DFT results

When TlInClBr (P4mm) is calculated with LDA, the atomic volume is 27 A^3/atom.
When bismuth niobate (Pmn2₁) is calculated with PBE, the electron effective mass is 1.85 m₀.
We ran LDA on cubic lead hafnate (Pm-3m) and found that its calculated energy gap is 2.4 eV. When PbHfO3 (perovskite, Pbam) is measured, the band gap is 3.4 eV (optical measurement).
When Ba2TiSnO6 (Pmm2) (+1.2% biaxial strain in the (100) plane) is calculated with PBE, the atomic volume is 14 A^3/atom.
We ran PBE on omeiite (OsAs₂) (Pnnm) and found that its atomic volume is 17 A^3/atom. In the lab, it shows a volume of 16.66 Å³/atom (298 K, diffraction).
We ran PET-OMat-S (machine-learned potential) on ZrMoN₂ (P-3m1) and found that its min. optical phonon freq. at Γ (imag. as negative) is 144.6 1/cm.
When TaNbMo₂Ir₄Si₄ (Pm) is calculated with rSCAN, the magnetization M is 0.1 μ_B/atom.
We ran PET-OMAD-S (machine-learned potential) on AlPO4 (P63mc) (+2.4% biaxial strain in the (0001) plane) and found that its E_strain is 13.04 meV atom⁻¹ and its mean in-plane normal stress in the tension-positive convention is 4.896 GPa.
We ran SevenNet-0 (machine-learned potential) on NbMoCo₄ (F-43m) (-3.6% biaxial strain in the (001) plane) and found that its atomic volume is 12 A^3/atom.
We ran PBE+D3(BJ) on ZnPbO₃ (C2/m) and found that its atomic volume is 14 A^3/atom.
When Li₄Tl₂CSe (R-3m) is calculated with PBE, the a is 3.991 Å, the length of lattice vector c is 33.35 Å, the volumetric mass density is 5.712 g/cm3 and the nearest-neighbor distance averaged over all atoms is 2.586 Å.
When Zr₃TiO₈ (C222) is calculated with PBE (remark: doubtful), the formation energy from the elements is -3.3 eV/atom.
When a sheet of WMoS4 (+1.5% biaxial strain in its plane) is calculated with PBEsol, the nearest-neighbor distance averaged over all atoms is 2.403 Å, the thickness d from the bottommost to the topmost atom is 3.093 Å, the shortest Mo–X distance (X in the first shell) is 2.404 Å and the longest center-to-vertex distance in the Mo coordination polyhedron is 2.410 Å.
We ran PBE on a sheet of SnMgO2 (on the lattice of SnCdO2) and found that its nearest-neighbor distance averaged over all atoms is 2.152 Å, its thickness d from the bottommost to the topmost atom is 1.274 Å and its Mg-site bond length averaged over the 4 nearest neighbours is 2.098 Å.
We ran r2SCAN on a sheet of SnSiS2Se2 and found that its nearest-neighbor distance averaged over all atoms is 2.439 Å, its thickness d from the bottommost to the topmost atom is 2.927 Å, its a is 3.570 Å, its b-axis length is 6.232 Å and its Si-site bond length averaged over the 6 nearest neighbours is 2.438 Å.
We ran PBE on Ti₆AlSiC₄ (P-6m2) and found that its mean density of states in a window of roughly ±0.4 eV centred on E_F is 0.306 states/eV per atom.
We ran PBE+D3(BJ) on SnSbBr (P3m1) (remark: doubtful) and found that its mean density of states in a window of roughly ±0.2 eV centred on E_F is 0.359 states/eV per atom.
When tantalum nitride (P6₃/mmc) is calculated with PBEsol, the bulk elastic modulus is 357 GPa. Experiment gives TaN (phase not stated) a bulk modulus of 288 GPa.
We ran PBE on IrCu2 (P-3m1) (-3% biaxial strain in the (0001) plane) and found that its out-of-plane strain normal to (0001) is 2.294 %.
When GeSiO₄ (F-43m) is calculated with PBEsol, the electron effective mass is 0.48 m₀.
We ran r2SCAN on NiAs-type MoN (P63/mmc) and found that its mean density of states in a window of roughly ±0.2 eV centred on E_F is 0.456 states/eV per atom and its Fermi-surface average of v_F is 7.128 10⁵ m/s.
When ZrRuN₂ (R-3m) (+3% uniaxial strain along [11-20], other dimensions held) is calculated with optB88-vdW, the calculated min. direct gap is 0.718 eV.
When Mn₆FeNi (Pm-3) is calculated with PET-OMat-S (machine-learned potential), the bulk elastic modulus is 122 GPa.
We ran LDA on TiMoN₂ (P4/mmm) and found that its mean density of states in a window of roughly ±0.2 eV centred on E_F is 0.595 states/eV per atom and its Fermi-surface average of v_F is 5.308 10⁵ m/s.
When Hf₃ZrS₈ (C2/m) is calculated with PBE+D3(BJ) (remark: doubtful), the electron effective mass is 0.55 m₀.
When LiAg₂ (P6/mmm) is calculated with PBE+D3(BJ), the mean density of states in a window of roughly ±0.2 eV centred on E_F is 0.279 states/eV per atom and the Fermi-surface average of v_F is 11.41 10⁵ m/s.
When LaScMn₂O₆ (P-3m1) is calculated with PBEsol, the volumetric mass density is 5.204 g/cm3, the nearest-neighbor distance averaged over all atoms is 1.973 Å, the a is 3.601 Å, the length of lattice vector c is 11.07 Å and the La-site bond length averaged over the 6 nearest neighbours is 2.355 Å.
We ran optB88-vdW on Ca₅ZnO₆ (P-6m2) and found that its calculated energy gap is 2.3 eV.
When GeSn2N4 (I-42d) (at 8 GPa) is calculated with HSE06@PBE, the calculated min. direct gap is 2.033 eV.
We ran SCAN on Mg₂AsI (R3m) (-1.5% uniaxial strain along [11-20]) and found that its E_strain is 0.999 meV atom⁻¹ and its uniaxial normal stress (compression negative) is -0.665 GPa.
We ran AM05 on beta-iron monoboride (no spin) and found that its calculated energy gap is 0.0 eV. As measured, FeB (Pnma) has a band gap of 0 eV (a metal, no gap).
We ran PBE on rock-salt manganese telluride (remark: not the ground state) and found that its atomic volume is 24 A^3/atom. Experiment gives MnTe (Fm-3m) a volume of 26.73 Å³/atom (diffraction).